First-principles data

Calculations on the (001) surface of scheelite-type CaMoO4 (I41/a) (5.7 Å film) with r2SCAN meta-GGA yield an ionisation energy of 7.67 eV.

Calculations on the CoPt$_{8}$(100) surface (I4/mmm, No. 139) (t$_{film}$ = 8.2 Å) with DFT (PBEsol) yield an electronic DOS in a window of about ±0.2 eV centered on the Fermi energy of 1.560 states/eV per atom, a near-E$_{F}$ spin polarization of -22.80 % and a maximum local spin moment of 2.143 μ_B.

With HSE06 hybrid DFT, we obtain for the point defect Br$_{\mathrm{O}}$ (4-fold site) in T′-lanthanum cuprate (dopant: Br, 5%) an electronic DOS in a window of about ±0.4 eV centered on the Fermi energy of 0.081 states/eV per atom.

With r2SCAN+D3(BJ)-ATM, we obtain for the point defect V$_{\mathrm{K}}^{×}$ (site 2 of 2) in K$_{2}$CaSnO$_{4}$ (P2/m, No. 10) (cell size N$_{atoms}$ = 32) a total magnetization of the cell of 1 μ_B and a maximum local spin moment of 0.145 μ_B.

With r2SCAN meta-GGA, we obtain for the (010) surface of NiAu5In4 (C2/m) (8.0 Å film) a work function of 4.35 eV.

Calculations on Ca$_{2}$In$_{3}$ (Fdd2, No. 43) with MACE-MPA-0 (machine-learned potential) yield a VRH shear modulus G of 18.76 GPa, a VRH Young's modulus of 47.42 GPa, a Hill-averaged Poisson ratio of 0.264, a speed of sound (longitudinal, polycrystalline) of 3.442 km/s, a polycrystalline transverse sound velocity of 1.949 km/s and a θ$_{D}$^el of 211.1 K.

With DFT (PBEsol), we obtain for KTlCl$_{4}$ (I4$_{1}$/a, No. 88) a volume of 29.8 Å3/atom. Experiment gives it a volume of 30.33 Å³/atom (diffraction).

With r2SCAN meta-GGA, we obtain for the α′-Ag$_{3}$In(111) surface (Pm$\bar{3}$m, No. 221) (t$_{film}$ = 4.8 Å) (remark: doubtful: the k-mesh, or the interpolation on it, may be too coarse) an electronic DOS in a window of about ±0.2 eV centered on the Fermi energy of 0.162 states/eV per atom.

Calculations on the point defect Zr$_{\mathrm{Ta}}$ in TaW$_{6}$Mo (P4/mmm, No. 123) (site fraction 1/4) with HSE06 hybrid DFT (remark: doubtful: it includes the strain energy of another functional's geometry) yield a substitution energy of 0.84 eV.

With optB86b-vdW, we obtain for Li$_{3}$Lu$_{3}$SeS$_{5}$ (Cm, No. 8) (remark: doubtful: it includes the strain energy of another functional's geometry) a formation energy referenced to the R$\bar{3}$m phases of LiLuS$_{2}$ and LiLuSe$_{2}$ of 3.750 meV/atom.

With DFT (PBEsol), we obtain for YCuOS (P4/nmm) a hole effective mass m$_{h}$* harmonically averaged over directions of 0.734 m0.

Calculations on a (11$\bar{2}$0)-cut slab of CaLaPd$_{4}$Ga$_{2}$ (thickness ≈ 9 Å, Ba substituted for the outermost Ca) with HSE06 hybrid DFT yield a theoretical energy gap of 0.00 eV.

Calculations on the point defect V$_{\mathrm{As}}^{×}$ (site 2 of 3) in Ca$_{2}$Pd$_{3}$AuAs$_{4}$ (P$\bar{4}$m2, No. 115) (cell size N$_{atoms}$ = 40) with DFT-LDA yield an electronic DOS in a window of about ±0.4 eV centered on the Fermi energy of 0.432 states/eV per atom.

With r2SCAN meta-GGA, we obtain for the (10-11) surface of D019 Ti3Sn (P63/mmc) (3.4 Å film) a specific surface energy of 1.94 J m⁻².

Calculations on the monoclinic germanium dioxide(001) surface (t$_{film}$ = 9.6 Å) with HISS yield a theoretical minimum direct band gap of 5.080 eV. In experiments on bulk GeO2 (rutile, P42/mnm), the band gap is 4.6 eV.

With HSE06 hybrid DFT, we obtain for the point defect Cu$_{\mathrm{Pt}}$ (10-fold site) in Pt$_{8}$Al$_{2}$Si (P$\bar{1}$, No. 2) (site fraction 1/24) an electronic DOS in a window of about ±0.4 eV centered on the Fermi energy of 0.288 states/eV per atom.

Calculations on the point defect Pd$_{\mathrm{Al}}$ in zinc-blende aluminum phosphide (F$\bar{4}$3m, No. 216) (site fraction 1/27) with optB88-vdW (remark: doubtful: the moment doesn't fit the electron count, so bands are partly filled on this k-mesh) yield a total magnetization of the cell of 1.243 μ_B and a maximum local spin moment of 0.321 μ_B.

With MS0, we obtain for the (110) surface of Pt4Sn (I4/m) (8.9 Å film) a theoretical energy gap of 0.00 eV.

Calculations on the Ca$_{6}$Pd$_{5}$Ag(010) surface (Cmmm, No. 65) (t$_{film}$ = 14.9 Å) with DFT (PBEsol) yield a work function of 2.89 eV.

Calculations on the Rb$_{2}$PdH$_{2}$(001) surface (I4/mmm, No. 139) (t$_{film}$ = 12.7 Å) with DFT (PBEsol) yield a CBM depth below vacuum of 0.83 eV.

With r2SCAN meta-GGA, we obtain for Pd$_{2}$In$_{3}$ (C2/m, No. 12) a volume of 20.0 Å3/atom.

Calculations on the point defect P$_{\mathrm{N}}$ (next to 1 Al and 3 Ga) in InGa$_{3}$Al$_{2}$N$_{6}$ (P31m, No. 157) (site fraction 1/18) with DFT-LDA yield a theoretical maximum gap around the Fermi energy of 1.675 eV and a theoretical energy gap between occupied and unoccupied states of 1.675 eV.

With DFT (PBEsol), we obtain for Sr$_{3}$In$_{4}$Ga$_{2}$ (C2/m, No. 12) a volume of 27.7 Å3/atom.

With DFT-LDA, we obtain for the point defect Sn$_{\mathrm{Zr}}$ in zirconium trisulfide (P2$_{1}$/m, No. 11) (site fraction 1/8) (remark: doubtful: it includes the strain energy of another functional's geometry) a substitution energy of 5.08 eV.

Calculations on the point defect V$_{\mathrm{Cu}}^{×}$ (14-fold site) in Cu$_{3}$ZnAl$_{2}$ (Imma, No. 74) (24-atom host supercell, chemical potentials taken from the elemental phases) with DFT (PBEsol) yield an energy of formation of 0.27 eV.

Calculations on the La$_{2}$CrAl$_{3}$(10$\bar{1}$0) surface (P6$_{3}$/mmc, No. 194) (t$_{film}$ = 14.8 Å) with N12 yield a work function of 2.49 eV.

With SOGGA, we obtain for the CdHgO$_{2}$(11$\bar{2}$0) surface (R$\bar{3}$m, No. 166) (t$_{film}$ = 3.5 Å) a CBM depth below vacuum of 4.32 eV.

Calculations on LaPdBi$_{2}$ (P4/nmm, No. 129) with HSE06 hybrid DFT yield an electronic DOS in a window of about ±0.2 eV centered on the Fermi energy of 0.509 states/eV per atom.

Calculations on the point defect Ag$_{\mathrm{V}}$ in corundum-type vanadium sesquioxide (R$\bar{3}$c, No. 167) (site fraction 1/16) with r2SCAN meta-GGA yield a cell parameter a of 5.011 Å, a lattice constant c of 13.94 Å, a mean dopant–neighbour distance over the 6 closest atoms of 2.336 Å and an atomic volume change ΔΩ/Ω$_{0}$ of 1.009 %.

With DFT-LDA, we obtain for the point defect Zn$_{\mathrm{Al}}$ in rhombohedral lanthanum aluminate (R$\bar{3}$c, No. 167) (site fraction 1/14) a total magnetization of the cell of 1 μ_B and a maximum local spin moment of 0.094 μ_B.

With SOGGA, we obtain for a neutral N interstitial in NiSbAs (Pmn21) (24-atom cell) an electronic DOS in a window of about ±0.4 eV centered on the Fermi energy of 0.424 states/eV per atom.

Calculations on the (001) surface of AuAsTe (C2/m) (13.1 Å film) with HSE06 hybrid DFT (remark: doubtful: it includes the strain energy of another functional's geometry) yield a specific surface energy of 0.04 J m⁻².